## CsLiZrBr4Cl2 (C2)
PBEsol results
lowest optical phonon at the zone centre (negative if imaginary): 23.81 cm⁻¹
mean electronic relative permittivity: 3.071
long-wavelength refractive index (mean over directions): 1.753

## BaSrCdAs2 (Cmc21)
r2SCAN results
lowest optical phonon at the zone centre (negative if imaginary): 61.53 cm⁻¹

## Rh-Ni-Pt-Al compound Rh4NiPtAl6 (I4/mmm)
PET-OMat-S (machine-learned potential) results
lowest optical phonon at the zone centre (negative if imaginary): 84.02 cm⁻¹

## Ta2NbSiC4 (P3m1)
MACE-MPA-0 (machine-learned potential) results
lowest optical phonon at the zone centre (negative if imaginary): 42.29 cm⁻¹

## Ti-Hf-Ta-In compound Ti6HfTa2In3 (Cmmm)
HSE06 results
lowest optical phonon at the zone centre (negative if imaginary): -42.05 cm⁻¹

## AlPSnS (P3m1)
HSE06+D3 results
lowest optical phonon at the zone centre (negative if imaginary): 72.94 cm⁻¹

## HfMnCoGe (hafnium manganese cobalt germanide) (F-43m)
WC results
lowest optical phonon at the zone centre (negative if imaginary): 185.2 cm⁻¹

## Pd-Cu-Al compound Pd2CuAl3 (P-3m1)
HSE06 results
lowest optical phonon at the zone centre (negative if imaginary): 93.69 cm⁻¹

## Ti-Cr-Ni-Al compound TiCrNiAl (F-43m), -1.2% axial strain in the [001] direction
r2SCAN results
lowest optical phonon at the zone centre (negative if imaginary): 143.1 cm⁻¹

## Cs2Cd2SSe2 (C2/m), ε_biax = +1% in the (100) plane
r2SCAN results
lowest optical phonon at the zone centre (negative if imaginary): 30.11 cm⁻¹

## Ni-Pd-In compound NiPd3In2 (P-3m1), keeping the NiCu3In2 lattice
r2SCAN results
lowest optical phonon at the zone centre (negative if imaginary): 94.03 cm⁻¹

## CsBa2O6At (R-3), on the lattice of RbBa2O6At
r2SCAN results
lowest optical phonon at the zone centre (negative if imaginary): 67.04 cm⁻¹
mean electronic relative permittivity: 3.709
long-wavelength refractive index (mean over directions): 1.926
birefringence (extraordinary less ordinary index): -0.023

## Mo-Ni-Al compound MoNi2Al (P4/mmm), applied [110]–[001] shear of +3%
r2SCAN results
lowest optical phonon at the zone centre (negative if imaginary): 157.5 cm⁻¹

## Ti2Se3 (titanium selenide) (R-3c)
PBEsol results
lowest optical phonon at the zone centre (negative if imaginary): 85.73 cm⁻¹

## FrCsAgScCl6 (F-43m)
r2SCAN results
lowest optical phonon at the zone centre (negative if imaginary): 45.77 cm⁻¹
mean electronic relative permittivity: 3.265
long-wavelength refractive index (mean over directions): 1.807
birefringence (extraordinary less ordinary index): 0.000

## La-Zn-Al compound LaZn3Al (I4mm)
HSE06 results
lowest optical phonon at the zone centre (negative if imaginary): 73.27 cm⁻¹

## Hg6S3Se2Te (P3m1)
Stillinger-Weber (force field) results
lowest optical phonon at the zone centre (negative if imaginary): 22.38 cm⁻¹

## LuPd2Sn (Fm-3m), +1.5% shear strain between [001] and [110]
r2SCAN results
lowest optical phonon at the zone centre (negative if imaginary): 70.10 cm⁻¹
electron-phonon coupling constant λ: 0.853
electrons' mean free path at 300 K: 4.172 nm
experiment: unstrained LuPd2Sn (Fm-3m): electron–phonon coupling constant = 0.58 (polycrystal, by McMillan's formula, inverted McMillan formula from Tc and the Debye temperature)

## Hg2ZnSeTe2 (Imm2)
PET-OMat-S (machine-learned potential) results
lowest optical phonon at the zone centre (negative if imaginary): 19.00 cm⁻¹

## YGeTe (P4/nmm)
PBEsol results
lowest optical phonon at the zone centre (negative if imaginary): 66.10 cm⁻¹
resistivity from phonons at 300 K (in the basal plane): 40.19 μΩ cm
resistivity from phonons at 300 K (along c): 86.16 μΩ cm
electron-phonon coupling constant λ: 0.926
electrons' mean free path at 300 K: 3.167 nm

## Hf-Ga-Al compound HfGaAl (Pmma)
PBEsol results
lowest optical phonon at the zone centre (negative if imaginary): 66.69 cm⁻¹

## Ag2CdGeSe2Te2 (C2)
PBEsol results
lowest optical phonon at the zone centre (negative if imaginary): 27.55 cm⁻¹

## InGaO3 (indium gallium oxide) (Cmc21), -1.5% axial strain in the [100] direction
MACE-MPA-0+D3(BJ) (machine-learned potential) results
lowest optical phonon at the zone centre (negative if imaginary): 67.54 cm⁻¹

## BeHg2ZnTe4 (R3m), +2.4% biaxial strain in the (10-10) plane, other dimensions held
r2SCAN results
lowest optical phonon at the zone centre (negative if imaginary): 20.03 cm⁻¹

## ordered Sn0.3Si0.7 (I-4m2), keeping the Ge3Si7 lattice
GFN1-xTB (tight binding) results
lowest optical phonon at the zone centre (negative if imaginary): -55.39 cm⁻¹

## Sc2ZnAl (P4/mmm), +2% biaxial strain in the (110) plane
PBEsol results
lowest optical phonon at the zone centre (negative if imaginary): 147.0 cm⁻¹

## full-Heusler TiCo2Ge, keeping the TiCo2Si lattice
MACE-MPA-0 (machine-learned potential) results
lowest optical phonon at the zone centre (negative if imaginary): 215.2 cm⁻¹

## Ti-Co-Al compound TiCoAl2 (P4/mmm)
LDA results
lowest optical phonon at the zone centre (negative if imaginary): 145.7 cm⁻¹

## K2ThCu2S4 (potassium thorium copper sulfide) (C2/m), at a pressure of 3 GPa
PET-OMat-S+D3(BJ) (machine-learned potential) results
lowest optical phonon at the zone centre (negative if imaginary): 81.00 cm⁻¹

## dolomite-type BaB2TiO6
PBEsol results
lowest optical phonon at the zone centre (negative if imaginary): 83.46 cm⁻¹
mean lattice thermal conductivity at 300 K: 2.381 W/(m K)
lattice thermal conductivity across the c axis at 300 K: 3.132 W/(m K)
lattice thermal conductivity along the c axis at 300 K: 0.878 W/(m K)
mean lattice thermal conductivity at 300 K with a single isotope of each element: 2.394 W/(m K)

## Pt-Pd-In compound Pt2Pd2In (Immm)
r2SCAN results
lowest optical phonon at the zone centre (negative if imaginary): 62.89 cm⁻¹

## Zr-Co compound Zr5Co (P4/mmm)
PET-OMat-S (machine-learned potential) results
lowest optical phonon at the zone centre (negative if imaginary): 50.52 cm⁻¹